DFT results

Q: What does DFT-PBEsol give for Pd4Au4Bi (C2/m)?
A: The density of states within about 0.4 eV of the Fermi level is 0.394 states/eV per atom.

Q: What does DFT-r2SCAN give for a neutral vacant Te site (next to 6 In) in In2Ga2STe3 (R3m, #160) (32-atom simulation cell)?
A: The density of states within about 0.4 eV of the Fermi level is 0.334 states/eV per atom.

Task: estimate the DFT-r2SCAN result for the (010) surface of NbCoAl (Pnma) (5.8 Å film).
Answer: mean distance to the nearest neighbour 2.408 Å, distance between the film's outermost nuclei 4.111 Å and shortest distance between two atoms 2.370 Å

Q: What does DFT-r2SCAN give for Rh2Ni3 (001) (Immm, #71) (film thickness 19.2 Å)?
A: The net magnetic moment is 0.94 μB per atom.

Q: What does PET-OMAD-S (machine-learned potential) give for Rb2TiBr4I2 (010) (C2/m, #12) (film thickness 11.2 Å)?
A: The surface energy is 0.07 J/m².

Q: What does DFT-HSE06 give for Ca2Al2SiGeO8F2 (C2)?
A: The transverse speed of sound in a polycrystal is 4.481 km/s and the elastic Debye temperature is 663.5 K.

Q: What does SevenNet-0 (machine-learned potential) give for Ga replacing Pd in TiPd2 (I4/mmm, #139) (substitution level 1/18)?
A: The substitution energy is 0.01 eV.

Q: What does EV93 give for the (010) surface of In3GaN2As2 (Cm) (7.7 Å film)?
A: The electron affinity is 3.79 eV.

Q: What does DFT-PBEsol give for Y4CTe2 (001) (C2/m, #12) (film thickness 21.8 Å)?
A: The work function is 2.90 eV.

Task: estimate the DFT-HSE06 result for neutral Pt on the Cu site (next to 9 Cu and 4 Pt) in PtAgCu3 (I4mm, #107) (25-atom simulation cell).
Answer: density of states within about 0.4 eV of the Fermi level 0.305 states/eV per atom

Q: What does DFT-PBEsol give for Hg2ZnCd3S2Se4 (P1, #1) (remark: doubtful: it relaxed to a cell whose proportions differ from the given one's by over 8%)?
A: The shear modulus (Hill average) is 17.36 GPa, the Young's modulus (Hill average) is 47.24 GPa, the highest zone-centre vibration of the computed cell is 284.5 cm⁻¹, the energy of mixing from HgZn2SSe2 and HgCd2SSe2 in the Cm structure is 2.384 meV/atom, the Poisson's ratio (Hill average) is 0.361 and the longitudinal speed of sound in a polycrystal is 3.563 km/s.

Q: What does DFT-r2SCAN give for Ba substituting for Sr in Sr2CaPt7Si2 (C2/m) (1 in 6)?
A: The substitution energy is 0.35 eV.

Q: What does DFT-r2SCAN give for a neutral vacant Mn site in Mn6CN2 (P-31m, #162) (27-atom simulation cell, with respect to the elemental phases)?
A: The formation energy is 1.61 eV.

Q: What does PET-OMat-S (machine-learned potential) give for Au substituting for Ag in TaCo4Ag (F-43m) (1 in 4)?
A: The substitution energy is -0.62 eV.

Q: What does DFT (LDA) give for Ti2CoGa3 (10-10) (P63/mmc, #194) (film thickness 13.0 Å) (remark: doubtful: it includes the strain energy of another functional's geometry)?
A: The surface energy is 1.82 J/m².

Q: What does HISS give for a 2D slab of Hf5S6Se4 (C2/m, #12) (1L)?
A: The calculated band gap is 2.06 eV.
As measured, bulk HfS1.2Se0.8 (alloy, CdI2-type layered hexagonal, P-3m1) has a band gap of 1.66 eV (300 K, optical absorption).

Task: estimate the DFT-r2SCAN result for V5W4Cr (P4/mmm, #123).
Answer: calculated band gap 0.00 eV

Q: What does DFT-PBEsol give for a slab cut parallel to the (110) plane of LaYAgCu (t ≈ 8 Å, outermost Ag atoms replaced with Au)?
A: The mean distance to the nearest neighbour is 2.927 Å, the height between the outermost atoms is 5.255 Å and the distance from a replaced site to the nearest atom of the rest of the film is 2.886 Å.

Q: What does DFT-r2SCAN give for CaYAuGe (110) (F-43m, #216) (film thickness 7.5 Å) (remark: doubtful)?
A: The density of states within about 0.2 eV of the Fermi level is 0.215 states/eV per atom.

Task: estimate the r²SCAN+D3(BJ) result for Pd7SnP2 (110) (Fmmm, #69) (film thickness 7.9 Å).
Answer: work function 4.66 eV

Task: estimate the HSE12s result for FeCoGa (100) (I4mm, #107) (film thickness 4.3 Å) (remark: doubtful: it includes the strain energy of another functional's geometry).
Answer: surface energy 1.47 J/m²

Task: estimate the DFT-HSE06 result for InAl2B2As5 (010) (Cm, #8) (film thickness 7.5 Å).
Answer: calculated band gap 1.52 eV

Q: What does DFT-HSE06 give for the (100) surface of V3Rh7 (C2/m) (13.3 Å film)?
A: The density of states within about 0.2 eV of the Fermi level is 0.559 states/eV per atom.

Q: What does DFT-PBEsol give for Pd3CuO (Pm-3m, #221)?
A: The volume is 13.6 Å³ per atom.

Task: estimate the r²SCAN+SOC result for HfZr4C4 (I4/m, #87).
Answer: density of states within about 0.4 eV of the Fermi level 0.269 states/eV per atom

Task: estimate the HSE12+SOC result for Pb4O2SBr2 (C2/m, #12).
Answer: calculated band gap 2.38 eV

Task: estimate the HSE03 result for Sc5GeSe5 (100) (C2/m, #12) (film thickness 11.4 Å) (remark: doubtful: it includes the strain energy of another functional's geometry).
Answer: surface energy 1.28 J/m²

Q: What does DFT-r2SCAN give for NbPt2 (100) (Immm, #71) (film thickness 5.6 Å)?
A: The work function is 4.70 eV.

Task: estimate the DFT-PBEsol result for a neutral vacant O site in PbVAsO6 (P312, #149) (27-atom simulation cell).
Answer: net spin moment of the cell 2 μB and largest spin moment on one atom 0.548 μB

Task: estimate the DFT-HSE06 result for NbRu2Fe (P4/mmm, #123).
Answer: net magnetic moment 1.15 μB per atom

Q: What does DFT-HSE06 give for CsRb3Se12 (P1, #1)?
A: The mean distance from Rb to its 11 nearest neighbours is 3.863 Å.

Task: estimate the DFT-PBEsol result for BaCoSi2 (100) (Pmmn, #59) (film thickness 3.9 Å).
Answer: density of states within about 0.2 eV of the Fermi level 0.814 states/eV per atom